First-principles data

a tetragonal NbNiAl2(100) slab (I-4m2) (3.8 Å film) was studied in HSE06, where its calculated band gap equals 0.0 eV.

monoclinic Co2Ni2IrAl5 (C2/m) was studied in HSE06, where its calculated band gap equals 0.0 eV.

monoclinic InAlTe3 (P2_1/c) was studied in HSE03, where its calculated band gap equals 1.3 eV.

Within HSE06, tetragonal BaSr3Pd (I4mm) is found to have a calculated band gap of 0.0 eV.

Within PBEsol, a (010) film of Ta3Mo2Rh (about 13 Å thick ({110} on the underlying cubic axes), with Cr for the outermost Mo) is found to have a calculated band gap of 0.0 eV.

Within HSE06, a tetragonal SnZn2Sb2(100) slab (I4cm) (8.3 Å film) is found to have a calculated band gap of 0.0 eV.

When S (native sulfur, Fddd) is measured, the band gap is 2.6 eV (approximate). trigonal S (P3_221) was studied in GW (G0W0@HSE06), where its calculated band gap equals 3.8 eV.

Within HISS, a tetragonal LaPt2SnP(110) slab (P4/nmm) (4.5 Å film) is found to have a calculated band gap of 0.0 eV.

Within r2SCAN, the (110) surface of Sc3RuPt2 (P4/mmm) (9.3 Å film) is found to have a calculated band gap of 0.0 eV.

Within HSE06, Co4Se4Br3Cl (P1) is found to have a calculated band gap of 1.9 eV.

Within HSE06, Ba3MoWO9 (R3c) is found to have a calculated band gap of 4.6 eV.

In experiments on bulk Cd0.8Hg0.2Te (alloy, F-43m), the band gap is 1.05 eV (300 K, optical transmission). Within PBEsol, a tetragonal ordered Cd0.8Hg0.2Te(100) slab (I-4m2) (6.9 Å film) is found to have a calculated band gap of 1.3 eV.

Within HISS, a monoclinic ordered Hf0.5Ti0.5Ni(010) slab (P2_1/m) (7.9 Å film) is found to have a calculated band gap of 0.0 eV.

A sheet of rhombohedral Ti3VTe8 (R-3m) (2 layers) was studied in HSE12, where its calculated band gap equals 0.0 eV.

Within PBEsol+DMFT, a monoclinic CuMnBiSe3(100) slab (P2_1/m) (15.1 Å film) (remark: not the ground state) is found to have a calculated band gap of 0.6 eV.

Within HSE06, the (010) surface of Ga3Al2As4Sb (Cm) (8.2 Å film) is found to have a calculated band gap of 1.6 eV.

Within HSE12, a monoclinic NbPt4Pd2(100) slab (C2/m) (8.7 Å film) is found to have a calculated band gap of 0.0 eV.

Within PBEsol, IrPdNi2Si2 (P4mm) is found to have a calculated band gap of 0.0 eV.

Within M06-SX, tetragonal ordered Ga2Si0.5Ge0.5Se (I-4) is found to have a calculated band gap of 1.7 eV.

a tetragonal Sr2As(100) slab (I4/mmm) (9.5 Å film) was studied in HSE06, where its calculated band gap equals 0.0 eV.

a monoclinic RbO2(010) slab (C2/c) (9.0 Å film) was studied in LDA, where its calculated band gap equals 0.0 eV.

Within HISS, a monoclinic TiTa2Nb2(100) slab (C2/m) (6.7 Å film) is found to have a calculated band gap of 0.0 eV.

A (101) film of WSi (about 11 Å thick, with Al for the outermost Si) was studied in HSE06, where its calculated band gap equals 0.0 eV.

a hexagonal Sc2NS(11-20) slab (P6_3/mmc) (5.0 Å film) was studied in HSE06, where its calculated band gap equals 0.0 eV.

a cubic Mn2IrSi(110) slab (F-43m) (6.1 Å film) was studied in HSE06, where its calculated band gap equals 0.0 eV.

an orthorhombic TaW2B4(100) slab (Immm) (7.7 Å film) was studied in HSE06, where its calculated band gap equals 0.0 eV.

Within HISS, a hexagonal Hf4AlC2Se(11-20) slab (P-6m2) (8.3 Å film) is found to have a calculated band gap of 0.0 eV.

Within GLLB-SC, a monoclinic BeCdHgTe3(010) slab (Cm) (8.7 Å film) is found to have a calculated band gap of 2.3 eV.

Within r2SCAN-L, PdAl4Si (R-3m) is found to have a calculated band gap of 0.0 eV.

The (100) surface of Ca2AsH (P4/nmm) (10.9 Å film) was studied in HSE06, where its calculated band gap equals 1.7 eV.

Within MS-PBEl, orthorhombic BaPtZn3 (Cmc2_1) is found to have a calculated band gap of 0.0 eV.

Within vdW-DF3-opt2, a (110) film of LaSb (about 15 Å thick, with Y for the outermost La) is found to have a calculated band gap of 0.0 eV.